First-principles data

InGa3As4 in Pmm2 (-0.5% biaxial strain in the (010) plane) was studied in HISS, where its lowest optical-branch frequency at the BZ center (negative for an imaginary mode) equals 65.54 cm-1.

Within r²SCAN+rVV10, MoWSe2Te2 in P3m1 is found to have a lowest optical-branch frequency at the BZ center (negative for an imaginary mode) of 22.70 cm-1.

Mo2Al3 in C2/m was studied in r2SCAN, where its mean bond length between the Mo site and its 9 nearest neighbours equals 2.727 Å.

ordered In0.5Ga0.5Se in R3m, rhombohedral (in the InAlSe2 lattice) was studied in LDA, where its near-Fermi-level density of states (DOS, window half-width ≈ 0.2 eV) equals 0.242 states/eV per atom and its avg. Fermi velocity v_F equals 6.238 10⁵ m/s.

TaPd in P4/mmm, tetragonal was studied in PBEsol, where its elastic stiffness constant C13 equals 163.8 GPa, its elastic stiffness constant C33 equals 371.6 GPa, its elastic stiffness constant C44 equals 129.0 GPa, its Poisson's ratio (Voigt–Reuss–Hill average) equals 0.334, its speed of sound (longitudinal, polycrystalline) equals 4.778 km s⁻¹ and its transverse wave speed c_T in a polycrystalline solid equals 2.385 km s⁻¹.

ordered Ga0.6Al0.4N in I-4m2, tetragonal (at a pressure of 2 GPa) was studied in PBEsol, where its lowest optical-branch frequency at the BZ center (negative for an imaginary mode) equals 138.8 cm-1, its lattice thermal conductivity (κ_xx + κ_yy + κ_zz)/3 at room temperature equals 102.3 W m⁻¹ K⁻¹, its lattice contribution to the thermal conductivity normal to the c axis at room temperature equals 122.5 W m⁻¹ K⁻¹ and its mean κ_lat of the monoisotopic crystal at room temperature equals 111.9 W m⁻¹ K⁻¹. In the lab, Ga0.6Al0.4N (alloy, P63mc) shows a thermal conductivity of 25 W/(m K) (300 K, 0.7 um thick HVPE film on sapphire, 3-omega).

Within HSE06, V4CN in C2/m (on the lattice of Ta4CN) is found to have a near-Fermi-level density of states (DOS, window half-width ≈ 0.2 eV) of 0.546 states/eV per atom.

CaCuPtSi2 in I-4m2 (-1.2% biaxial strain in the (001) plane) was studied in vdW-DF3-opt1, where its average volume per atom equals 16 Å³/atom.

Ta2ZrSi2C5 in P3m1, trigonal (in the Ta2TiSi2C5 lattice) was studied in r2SCAN, where its avg. NN distance r_NN equals 1.964 Å and its mean bond length between the Zr site and its 4 nearest neighbours equals 2.103 Å.

rutile SnO2 in P42/mnm, tetragonal (under +3.6% shear between [001] and [110]) was studied in rev-vdW-DF2 (remark: without LO-TO splitting), where its ω_max(Γ) equals 737 cm-1. In experiments on unstrained SnO2 (rutile, P42/mnm), the highest zone-centre phonon is 779.5 cm⁻¹ (powder, 80 K, Raman spectroscopy).

Within SevenNet-l3i5 (machine-learned potential), KRb2F3 in I4/mmm, tetragonal is found to have a lowest optical-branch frequency at the BZ center (negative for an imaginary mode) of -108.0 cm-1.

Rb2CaThTe4 in P2/m, monoclinic was studied in r2SCAN, where its hole eff. mass (directional harmonic avg.) equals 0.591 m₀.